Computed values

Q: What does AM05 give for ZnPt2Mo in P4/mmm, #123?
A: The lowest optical phonon at the zone centre (negative if imaginary) is 94.86 cm⁻¹.

Task: estimate the r2SCAN result for SnCaSrO4 in Pmc2_1, #26.
Answer: static dielectric constant 11.9

Task: estimate the PBEsol result for TiSi3C4 in P3m1, #156 (+0.8% uniaxial strain along [0001]).
Answer: energy relative to the unstrained cell 0.901 meV/atom and uniaxial stress, positive in tension 3.362 GPa

Task: estimate the LDA result for ordered Hf0.5Ti1.5Si in P-3m1, #164.
Answer: computed band gap 0.00 eV

Q: What does r2SCAN give for YNiBi in P63/mmc?
A: The density is 8.879 g/cm³, the mean distance to the nearest neighbour is 2.776 Å, the lattice constant a is 4.419 Å, the lattice constant c is 7.888 Å and the mean distance from the Bi site to its 3 nearest neighbours is 2.551 Å.

Task: estimate the PET-OMAD-S (machine-learned potential) result for cubic mercuric fluoride.
Answer: longitudinal speed of sound in a polycrystal 3.493 km/s, transverse speed of sound in a polycrystal 0.864 km/s and elastic Debye temperature 121.4 K

Q: What does r2SCAN give for ordered Ge0.125Si0.875 in R3, #146?
A: The density of states within about 0.2 eV of the Fermi level is 0.055 states/eV per atom.

Q: What does PBEsol give for Al2MgSrGe2 in P-3m1, #164 (remark: without LO-TO splitting)?
A: The highest zone-center phonon is 286 cm-1.

Q: What does PBEsol give for CaTe (calcium telluride) in P6_3/mmc, #194?
A: The mean lattice thermal conductivity at 300 K is 6.097 W/(m K), the lattice thermal conductivity across the c axis at 300 K is 3.799 W/(m K), the lattice thermal conductivity along the c axis at 300 K is 10.69 W/(m K) and the mean lattice thermal conductivity at 300 K with a single isotope of each element is 6.248 W/(m K).

Q: What does EAM (force field) give for Al4Ni2TaTi in Pmm2, #25 (remark: doubtful: it relaxed to a cell whose proportions differ from the given one's by over 8%; without LO-TO splitting)?
A: The highest zone-center phonon is 309 cm-1.

Task: estimate the PBEsol result for SnRbAs in P3m1, #156.
Answer: elastic constant C13 15.52 GPa, elastic constant C33 39.78 GPa, elastic constant C44 14.10 GPa, Poisson's ratio (Hill average) 0.266, longitudinal speed of sound in a polycrystal 3.168 km/s and transverse speed of sound in a polycrystal 1.789 km/s

In the lab, Mn3N2 (I4/mmm) shows an ordered moment of 3.4 μB (for Mn, 11 K, neutron powder diffraction).
Q: What does TM give for eta-manganese(II) nitride?
A: The density of states within about 0.4 eV of the Fermi level is 0.452 states/eV per atom and the largest spin moment on one atom is 3.358 μB.

Q: What does PET-MAD-S 1.6 (machine-learned potential) give for Ga3Al3P2Sb4 in P3m1 (on the lattice of Ga3Al3As2Sb4) (remark: without LO-TO splitting)?
A: The highest zone-center phonon is 400 cm-1.

Measurements on YO2 (P21/c) find a volume of 17.16 Å³/atom (diffraction).
Q: What does r2SCAN give for YO2 in P-1, #2?
A: The volume is 13.4 Å³/atom.

Task: estimate the MACE-MPA-0 (machine-learned potential) result for La2ZnSi in Fm-3m.
Answer: formation energy -0.46 eV/atom

Task: estimate the PBEsol result for CrInCaF6 in P312, #149.
Answer: magnetic moment 0.33 μB/atom